{"compound": "MnPtZn2", "space_group": "P4/mmm", "system": "at 2.5 GPa", "method": "optB88-vdW", "density of states within about 0.2 eV of the Fermi energy [states/eV per atom]": 0.589, "mean magnitude of the group velocity on the Fermi surface [10⁵ m/s]": 4.788, "spin polarization near the Fermi level [%]": -49.25, "maximum local spin moment [Bohr magnetons]": 3.320}
{"compound": "tetragonal CaNiSn", "space_group": "No. 129", "system": "under uniaxial strain of +2% in the [001] direction", "method": "PET-OMat-S (machine-learned potential)", "average volume per atom [Å³ per atom]": 22.9}
{"compound": "tetragonal MgV2O4", "space_group": "No. 141", "system": "P = 2.5 GPa", "method": "DFT-r2SCAN", "maximum local spin moment [Bohr magnetons]": 1.748, "experiment": "MgV2O4 (I41/amd) at ambient pressure: ordered moment = 0.7 μB (for V, neutron diffraction)"}
{"compound": "monoclinic Mg4S2I3Br", "space_group": "No. 8", "system": "with the lattice vectors of Mg4Se2I3Br", "method": "EV93", "theoretical minimum direct band gap [eV]": 2.955}
{"compound": "tetragonal Rb2CrCl2Br2", "space_group": "No. 139", "system": "AFM, alternating (110) planes", "method": "HSEsol", "maximum local spin moment [Bohr magnetons]": 3.646}
{"compound": "alpha-PbO2-type GeO2", "space_group": "Pbcn", "system": "-1% biaxial strain in the (010) plane", "method": "rigid-ion Morse (force field)", "strain-induced change in total energy [meV per atom]": 3.297, "mean in-plane normal stress in the tension-positive convention [GPa]": -5.735}
{"compound": "tetragonal Ag3GaTe4", "space_group": "No. 121", "method": "DFT-HSE06", "density of states within about 0.2 eV of the Fermi energy [states/eV per atom]": 0.584}
{"compound": "tetragonal ScPtCu2", "space_group": "No. 123", "method": "SevenNet-0 (machine-learned potential)", "remark": "doubtful: it relaxed to a cell whose proportions differ from the given one's by over 8%", "average volume per atom [Å³ per atom]": 14.9}
{"compound": "Pb2ZrSnO6", "space_group": "Pm", "method": "SevenNet-l3i5 (machine-learned potential)", "frequency of the lowest Γ-point optical mode (negative values denote imaginary frequencies) [cm⁻¹]": -52.97}
{"compound": "tetragonal Na3TaSe4", "space_group": "No. 121", "system": "with the lattice vectors of Na3TaS4", "method": "DFT-r2SCAN", "hole eff. mass (directional harmonic avg.) [mₑ]": 1.758}
{"compound": "tetragonal UNi2Ge2", "space_group": "No. 139", "system": "(100) biaxial strain, ε_∥ = +3%, ε_⊥ = 0", "method": "DFT-HSE06", "density of states within about 0.4 eV of the Fermi energy [states/eV per atom]": 0.412, "maximum local spin moment [Bohr magnetons]": 2.255}
{"compound": "MgGeSbAs", "space_group": "Ama2", "system": "C2 order with 58% unlike pairs", "method": "OFR2", "remark": "doubtful: it includes the strain energy of another functional's geometry", "ΔH_f [eV atom⁻¹]": -0.11}
{"compound": "trigonal PtPd2Te3Se3", "space_group": "No. 156", "method": "BEEF-vdW", "remark": "doubtful: it includes the strain energy of another functional's geometry", "ΔH_f [eV atom⁻¹]": -0.27}
{"compound": "triclinic HfZr3O8", "space_group": "No. 1", "system": "-0.75% (001) biaxial strain", "method": "DFT-PBEsol", "hole eff. mass (directional harmonic avg.) [mₑ]": 2.010, "strain-induced change in total energy [meV per atom]": 1.783, "mean in-plane normal stress in the tension-positive convention [GPa]": -3.054}
{"compound": "orthorhombic Ca2CoCuO4", "space_group": "No. 71", "system": "Immm atomic arrangement with 100% mixed pairs", "method": "DFT-HSE06", "net magnetic moment μ [μB/atom]": 0.38}
{"compound": "Ga7AlTe3Se5", "space_group": "P3m1", "system": "at 2 GPa", "method": "HSE06+D3", "theoretical energy band gap [eV]": 1.12}